Au in Im-3m, (110) surface, 4.6 Å film by EAM (force field) -> surface energy 0.77 J m-2; vs experiment: Au (fcc, Fm-3m): mean surface energy = 1.4 J/m² (solid surface tension)
Pt in Fm-3m, (001) surface, 9.8 Å film by RPBE (remark: doubtful: it includes the strain energy of another functional's geometry) -> surface energy 1.57 J m-2; vs experiment: Pt (Fm-3m): mean surface energy = 2.49 J/m² (by extrapolating the liquid's surface tension to 0 K)
AuPS4(100) slab in I-4, 9.8-Å-thick slab by vdW-DF-cx (remark: doubtful: it includes the strain energy of another functional's geometry) -> surface energy -0.09 J m-2
rutile-type SiO2(110) slab, 8.8-Å-thick slab by BKS (force field) -> surface energy 2.99 J m-2; vs experiment: SiO2 (amorphous): mean surface energy = 0.27 J/m² (surface enthalpy)
HfZr2CN2(010) slab in Imm2, 9.2-Å-thick slab by LDA (remark: doubtful: it includes the strain energy of another functional's geometry) -> surface energy 1.93 J m-2
K3Na2Cl5(010) slab in Immm, 6.1-Å-thick slab by PBEsol -> surface energy 0.12 J m-2
GaAl3PAs3 in Cm, (010) surface, 8.0 Å film by PET-OMAD-S (machine-learned potential) -> surface energy 0.79 J m-2
Mg2ZnSi3N6(010) slab in Cm, 13.8-Å-thick slab by PBE -> surface energy 0.88 J m-2
Sc2GeHfO7(010) slab in Cm, 8.8-Å-thick slab by r2SCAN+rVV10 (remark: doubtful: it includes the strain energy of another functional's geometry) -> surface energy 1.44 J m-2
In2AsSb(11-20) slab in R3m, 4.5-Å-thick slab by PBE+D3(BJ) (remark: doubtful: it includes the strain energy of another functional's geometry) -> surface energy 0.48 J m-2
ScAgGe(10-10) slab in P-62m, 3.9-Å-thick slab by r2SCAN (remark: doubtful: it includes the strain energy of another functional's geometry) -> surface energy 1.44 J m-2
MgSiO3(100) slab in C2/m, 10.3-Å-thick slab by rigid-ion Morse (force field) -> surface energy 1.23 J m-2
cotunnite-type CaH2 in Pnma, (010) surface, 3.5 Å film by RPBE (remark: doubtful: it includes the strain energy of another functional's geometry) -> surface energy 0.44 J m-2
bcc Ta(111) slab, 4.7-Å-thick slab by LDA (remark: doubtful: it includes the strain energy of another functional's geometry) -> surface energy 3.07 J m-2; vs experiment: Ta (Im-3m): mean surface energy = 2.5 J/m² (solid at melting point)
SiWN2(11-20) slab in P3m1, 4.3-Å-thick slab by PBE -> surface energy 2.08 J m-2
LaLuO3 in Pnma, (100) surface, 11.8 Å film by LDA -> surface energy 1.29 J m-2